Crystal & Space group & System & Method & Remark & Result & experimental value \\
\hline
Mo$_{2}$P$_{3}$ & C2/m & - & PBEsol & - & average volume per atom 14.9 Å3/atom & - \\
MgSn2HgSe4 & Imma & Imma order with 62% unlike pairs & rMS-RPBEl & doubtful: it includes the strain energy of another functional's geometry & E − E(P2/m ordering) 7.821 meV/atom & - \\
Sr2AsBr & R-3m, No. 166 & - & HSE06 & - & c$_{13}$ 16.16 GPa; c$_{33}$ 41.11 GPa; c$_{44}$ 15.12 GPa; ν$_{VRH}$ 0.246; aggregate compressional wave velocity V$_{P}$ 3.569 km/s; polycrystalline shear wave velocity 2.070 km/s & - \\
InAl2Sb3 & Imm2 & +0.75% shear strain between [010] and [100] & mBJ & doubtful & effective mass of electrons 0.09 m_e & - \\
KSeO$_{4}$ & P$\bar{1}$ & - & PBEsol & - & density 2.877 g/cm³; mean NN distance 1.782 angstrom; unit-cell parameter a 5.304 angstrom; lattice constant b 6.086 angstrom; c-axis lattice parameter 7.016 angstrom; average K-site bond length (6 nearest neighbors) 2.732 angstrom & - \\
ordered Ga$_{0.75}$Al$_{0.25}$As & P3m1 & - & MACE-MPA-0 (machine-learned potential) & - & average volume per atom 23.7 Å3/atom & - \\
Cs$_{2}$CoH$_{4}$ & I4/mmm & - & PBEsol & - & average volume per atom 22.6 Å3/atom & - \\
Mg$_{2}$AgF$_{5}$ & Cmcm & - & vdW-DF2 & - & E$_{f}$ -3.24 eV/atom & - \\
Na$_{2}$H$_{4}$GaO$_{4}$Cl & P4/nmm & - & HSE06 & - & calculated E$_{g}$^dir 6.121 eV & - \\
Al$_{4}$N$_{3}$P & Cm & same cell size and shape as Ga$_{4}$N$_{3}$P & PBEsol & - & median optical excitation energy 6.098 eV & - \\
TiSnPt3Se10 & P3m1 & - & rVV10 & - & average volume per atom 23.1 Å3/atom & - \\
Ti$_{4}$InAs$_{3}$ & P6$_{3}$/mmc & (11$\bar{2}$0) biaxial strain, ε = +2% & PBEsol & - & average DOS within approximately ±0.4 eV of the Fermi level 0.629 states/eV per atom; E(ε) − E(0) 7.205 meV/atom; avg. in-plane stress (+ = tension) 3.344 GPa & - \\
Cu$_{3}$SbTe$_{4}$ & I$\bar{4}$2m & biaxially strained by +3% in the (001) plane, cell otherwise fixed & PET-OMat-S (machine-learned potential) & - & E(ε) − E(0) 16.16 meV/atom; avg. in-plane stress (+ = tension) 2.793 GPa & - \\
aluminium arsenide & I4/mmm & - & PET-MAD-S 1.6 (machine-learned potential) & - & average volume per atom 18.3 Å3/atom & AlAs (F-43m): volume = 22.67 Å³/atom (diffraction) \\
Nb$_{6}$Mo$_{5}$Ti & Immm & - & PBEsol & - & average DOS within approximately ±0.4 eV of the Fermi level 0.889 states/eV per atom & - \\
C30H10F6N2O4S2 & P21/c & at 4 GPa & rVV10 & doubtful: the cell isn't fully relaxed & min. optical phonon freq. at Γ (imag. as negative) 48.93 cm-1 & - \\
YFeIn$_{5}$ & P4/mmm & - & PBEsol & not the ground state & calculated electronic band gap 0.00 eV & - \\
Pd$_{2}$AuSn & Pmmm & - & PET-MAD-S 1.6 (machine-learned potential) & without LO-TO splitting & ω$_{max}$(Γ) 172 cm-1 & - \\
PbSnSeTe & Pmm2 & (001) biaxial strain, ε = +2.4% & r2SCAN & - & unit-cell parameter a 4.519 angstrom; lattice constant b 6.475 angstrom; c-axis lattice parameter 8.847 angstrom; density 6.832 g/cm³; mean NN distance 3.037 angstrom; minimum first-shell distance around Pb 3.035 angstrom & - \\
Y$_{3}$AlO$_{6}$ & Cmc2$_{1}$ & under 9 GPa & optB86b-vdW & doubtful: it includes the strain energy of another functional's geometry & enthalpy difference with respect to the R3 structure -86.06 meV/atom & - \\
LiIn$_{5}$S$_{4}$Se$_{4}$ & P$\bar{4}$2m & - & PBEsol & without LO-TO splitting & ω$_{max}$(Γ) 382 cm-1 & - \\
Zr$_{2}$OF$_{5}$ & I4/mmm & - & LAK & - & average DOS within approximately ±0.2 eV of the Fermi level 0.478 states/eV per atom & - \\
SrTiV$_{2}$O$_{8}$ & C2/m & - & mBJ & - & calculated E$_{g}$^dir 3.327 eV & - \\
Co$_{3}$Ga & Pm$\bar{3}$m & (001) biaxial strain, ε = +1% & OFR2 & - & net magnetization 1.03 Bohr magnetons per atom & - \\
BaV$_{4}$O$_{6}$ & P4/mmm & same cell size and shape as BaNb$_{4}$O$_{6}$ & PBEsol & - & net magnetization 0.14 Bohr magnetons per atom & - \\
ScZrNi$_{4}$Al$_{2}$ & P$\bar{6}$m2 & - & HSEsol & - & average volume per atom 14.0 Å3/atom & - \\
Co$_{2}$Ni$_{3}$Pt$_{5}$Cu$_{6}$ & P1 & ordered P1 structure with 59% unlike-atom pairs & HSE06 & doubtful: it includes the strain energy of another functional's geometry & E$_{f}$ -0.19 eV/atom & - \\
NaNCO & R3m & biaxially strained by +2.4% in the (0001) plane, cell otherwise fixed & TASK & - & hole eff. mass (directional harmonic avg.) 2.421 m_e & - \\
Cs2CuTe2 & C2/m & on the lattice of Cs2PdTe2 & HSE06 & - & average DOS within approximately ±0.2 eV of the Fermi level 0.284 states/eV per atom & - \\
TiMoTaC3 & P3m1 & - & MACE-MPA-0 (machine-learned potential) & without LO-TO splitting & ω$_{max}$(Γ) 623 cm-1 & - \\
SbNiF6 & R-3 & at 6 GPa & WC & - & average DOS within approximately ±0.2 eV of the Fermi level 0.337 states/eV per atom; degree of spin polarisation around E$_{F}$ -64.09 %; largest atomic spin magnetic moment 1.460 μB & - \\
rocksaline MgMoN$_{2}$ & - & - & r2SCAN & - & unit-cell parameter a 2.911 angstrom; c-axis lattice parameter 10.52 angstrom; density 6.379 g/cm³; mean NN distance 2.127 angstrom & a = 2.924 Å (powder XRD) \\